VSn₄S₁₀ (space group P3̄m1) | BEEF-vdW | net magnetic moment: 0.07 μB per atom
BaMgAg₂V₂O₈ (space group P3̄) | PET-OMat-S (machine-learned potential) | shear modulus (Hill average): 27.47 GPa | Young's modulus (Hill average): 73.87 GPa | elastic constant C11: 134.7 GPa | elastic constant C12: 74.37 GPa | elastic constant C13: 51.80 GPa | elastic constant C33: 102.0 GPa
SrRuTeO6 (space group P312), -2.25% biaxial strain in the (0001) plane, other dimensions held | HSE06 | calculated band gap: 1.84 eV
CaYB2Se6 (space group R-3) | OFR2 | volume: 25.5 Å³ per atom
Ta2NbRe4 (space group C2/m) | PBEsol | formation energy: -0.15 eV per atom
Ni2Cu4Al (space group R3m), -1.6% biaxial strain in the (0001) plane | PBEsol | volume: 11.2 Å³ per atom
Ni₂Cu₃ (space group Immm) | PBEsol (remark: without LO-TO splitting) | highest zone-center phonon frequency: 271 cm⁻¹
C₃I₆ (space group P1̄), keeping the C₃Br₆ lattice | HSE06+D3(BJ) | calculated band gap: 0.86 eV
C18H18Br2N2O2 (space group P-1) | mTASK | hole mass (harmonic mean over directions): 4.626 m_e
RbCsSc₂S₄ (space group P6̄m2) | PET-MAD-S 1.6+D3(BJ) (machine-learned potential) | elastic constant C44: 30.47 GPa | Poisson's ratio (Hill average): 0.241 | longitudinal speed of sound in a polycrystal: 5.116 km/s | transverse speed of sound in a polycrystal: 2.987 km/s | elastic Debye temperature: 338.9 K
Ga2SbPAs2 (space group Imm2) | PBEsol | calculated band gap: 0.00 eV
ZrTe₅ (zirconium pentatelluride) (space group Cmcm), applied [001]–[010] shear of +1.5% | r2SCAN+D3(BJ) | energy relative to the unstrained cell: 0.049 meV/atom | shear stress: 0.032 GPa
MgMn2PbO6 (space group R3) | MACE-MPA-0 (machine-learned potential) (remark: doubtful: this method may have relaxed the cell to another structure than the given one) | lowest optical phonon at the zone centre (negative if imaginary): -46.26 cm⁻¹
LiZnCl3 (space group Cmc21) | r2SCAN+D3(BJ) | volume: 21.2 Å³ per atom
Na2CdGeS4 (space group I-42m) | AM05 | formation energy: -0.70 eV per atom
In₅GaP₄Sb₂ (space group Pmm2) | LDA | volume: 26.9 Å³ per atom
OsCuC₅N₆O (space group I4mm) | PET-OMat-S (machine-learned potential) | bulk modulus: 37 GPa
La3Ni2S6 (space group I4/mmm), +2.4% biaxial strain in the (001) plane | optB86b-vdW | density of states within about 0.4 eV of the Fermi level: 0.619 states/eV per atom
AlB2-type vanadium diboride (space group P6/mmm), (0001)-plane biaxial strain: -0.8% | PET-OMat-S (machine-learned potential) | volume: 7.8 Å³ per atom [measured: unstrained VB2 (P6/mmm): volume 7.93 Å³/atom (295 K, diffraction)]
Al₅InP₂As₄ (space group P3m1), uniaxial ε_[11̄00] = +2%, ε⊥ = 0 | TM | mean electron effective mass: 0.34 electron masses
CePd2Al3In5 (space group Cm), -1.5% biaxial strain in the (100) plane | r2SCAN | density of states within about 0.4 eV of the Fermi level: 0.377 states/eV per atom | spin polarisation near the Fermi level: 30.51 % | largest spin moment on one atom: 0.992 μB
ScPt2Ga (space group Cmcm) | HSE12s | calculated band gap: 0.00 eV
Cd₂Hg₂STe₃ (space group R3m) | Stillinger-Weber (force field) | elastic constant C44: 17.14 GPa | Poisson's ratio (Hill average): 0.322 | longitudinal speed of sound in a polycrystal: 3.252 km/s | transverse speed of sound in a polycrystal: 1.667 km/s | elastic Debye temperature: 176.2 K
Mg₂PbHg₄S₇ (space group R3m) | TASK | hole mass (harmonic mean over directions): 0.384 m_e